Calculated properties

titanium disulfide (P63mc), 2D form, 5 ML | DFT (LDA) | calculated energy band gap: 0.00 eV [experiment: TiS2 (P-3m1): band gap = 1.0 eV (film, 1 layer, ARPES)]
BaPdAlSi2 (I-4m2), (100) surface, 4.3 Å film | v2-sregTM | calculated energy band gap: 0.00 eV
MnFe2Ni (11-20) surface (P-6m2), thickness t = 6.1 Å | DFT-r2SCAN (remark: doubtful) | work function Φ: 3.87 eV
Co4Pd3 (Immm) | DFT-PBEsol (remark: without LO-TO splitting) | highest Γ-point phonon frequency: 269 cm-1
MoIrAl (Imma) | DFT-HSE06 | calculated energy band gap: 0.00 eV
Ga6Al2P7Sb (P1), indium substituting for aluminum (In_Al) (next to 2 P and 2 Sb), on 1 of 4 sublattice sites | DFT-HSE06 | energy of substitution: 0.89 eV
ZrZn2Al5 (P-1) | PET-OMAD-S (machine-learned potential) | mean atomic volume: 16.5 Å³/atom
SrCu4Sn2 (101) surface (I4/mcm), thickness t = 14.0 Å | DFT-r2SCAN | average nearest-neighbor distance ⟨d_NN⟩: 2.611 Å | z_max − z_min of the slab's atomic positions: 12.96 Å | minimum atomic pair distance r_min: 2.396 Å